## TiO2 (titania) (I-42d, #122)
DFT-r2SCAN results
formation enthalpy: -3.14 eV per atom
experiment: TiO2 (phase not stated): formation enthalpy = -944.7 kJ/mol, or -3.264 eV/atom (298 K)

## CrK3S4 (Fmm2, #42)
DFT-HSE06 results
E_g^HSE06: 0.79 eV

## Mn2Al3Si (C2)
DFT-PBE results
modulus of elasticity in shear: 87 GPa
Young's modulus E: 218 GPa

## LuOF (lutetium oxide fluoride) (P4/nmm, #129)
r2SCAN+rVV10 results
mass per unit volume: 9.31 g/cc
cohesive energy: 6.94 eV per atom

## double perovskite Ca2FeWO6 (P21/c)
r2SCAN+U results
formation enthalpy: -2.61 eV per atom

## AuCs2O2I (Cmcm, #63)
DFT-HSE06 results
calculated minimum direct energy gap: 3.63 eV

## Ga2OsSc (Pm-3m, #221)
DFT-r2SCAN results
mass per unit volume: 9.77 g/cc
cohesive energy: 4.76 eV per atom
electronic density of states at the Fermi level N(E_F): 0.53 per eV per atom

## Rh4NaS8 (R3m, #160)
DFT-r2SCAN results
formation enthalpy: -0.54 eV per atom

## WMn2F7 (P-1, #2)
r2SCAN+U results
formation enthalpy: -2.70 eV per atom

## Pt2RhCo2 (P41212, #92)
DFT-r2SCAN results
formation enthalpy: -0.09 eV per atom

## ZrScS2 (P63/mmc, #194), ISPIN = 1
DFT-r2SCAN results
calculated energy gap: 0.00 eV

## Be4SeF6 (F-43m, #216)
r2SCAN+rVV10 results
calculated minimum direct energy gap: 6.76 eV

## InAu2Lu (Fm-3m, #225)
DFT-r2SCAN results
mass per unit volume: 14.05 g/cc
formation energy with respect to competing phases: 10 meV per atom
cohesive energy: 4.12 eV per atom
electronic density of states at the Fermi level N(E_F): 0.39 per eV per atom

## PtCe2Si3 (P6/mmm, #191)
DFT-r2SCAN results
mass per unit volume: 7.36 g/cc
formation energy with respect to competing phases: -67 meV per atom
cohesive energy: 5.66 eV per atom
electronic density of states at the Fermi level N(E_F): 0.66 per eV per atom

## scheelite-type lutetium orthophosphate
DFT-r2SCAN results
incompressibility: 183 GPa
experiment: LuPO4 (I41/amd): bulk modulus = 169.3 GPa (Hill average of elastic constants measured by Brillouin scattering)

## GeO2 (germanium oxide) (R32, #155)
DFT-r2SCAN results
magnetic moment: 0.00 Bohr magnetons per atom

## Dy4Ba3O9 (R3, #146)
DFT-r2SCAN results
volume per atom: 17.0 Å³/atom
experiment: volume = 17.13 Å³/atom (diffraction)

## BiMnO3 (bismuth manganese trioxide) (R3c, #161)
DFT-r2SCAN results
mass per unit volume: 8.44 g/cc
formation energy with respect to competing phases: 36 meV per atom
cohesive energy: 4.48 eV per atom
electronic density of states at the Fermi level N(E_F): 0.13 per eV per atom
experiment: BiMnO3 (perovskite): density = 8.43 g/cm³ (from unit-cell volume)

## ordered Na0.4Li0.6FeO2 (P-1, #2)
r2SCAN+U results
remark: the magnetic order is undecided
magnetic moment: 1.12 Bohr magnetons per atom

## CoHf3 (I-42m, #121)
DFT-r2SCAN results
mass per unit volume: 13.14 g/cc
formation energy with respect to competing phases: 102 meV per atom
cohesive energy: 6.06 eV per atom
electronic density of states at the Fermi level N(E_F): 1.08 per eV per atom

## TaPbSrTlO6 (R3, #146)
DFT-HSE06 results
calculated minimum direct energy gap: 1.53 eV

## CoSb2O3Br2 (P-1, #2)
r2SCAN+U+rVV10 results
magnetic moment: 0.00 Bohr magnetons per atom

## RbNaCrN2 (P-1)
DFT-r2SCAN results
volume per atom: 15.8 Å³/atom

## CaLi2Ge (Pnma, #62)
DFT-HSE06 results
mass per unit volume: 2.48 g/cc

## WBI2Cl4 (Pmm2, #25)
r2SCAN+D4 results
largest atom-resolved magnetic moment: 1.32 μB
saturation magnetisation μ_0M_s: 0.00 T
magnetic energy difference ΔE = E_other − E_FM (lowest-energy other order): -78 meV per magnetic atom

## tetragonal potassium azide
r2SCAN+rVV10 results
calculated energy gap: 4.67 eV

## KTlAl2O4 (R-3)
DFT-r2SCAN results
calculated energy gap: 3.35 eV

## Sr3FeMoO7 (I4mm)
r2SCAN+U results
volume per atom: 13.5 Å³/atom

## Tl2Y (I41/amd, #141)
DFT-r2SCAN results
formation enthalpy: -0.37 eV per atom

## MoO3 (molybdic oxide) (R3c, #161)
DFT-r2SCAN results
magnetic moment: 0.00 Bohr magnetons per atom

## ordered Cs2K0.5Li0.5FeF6 (R-3m, #166)
r2SCAN+U results
formation enthalpy: -2.97 eV per atom

## Bi2Ag3NaO6 (P-6c2, #188)
DFT-r2SCAN results
magnetic moment: 0.00 Bohr magnetons per atom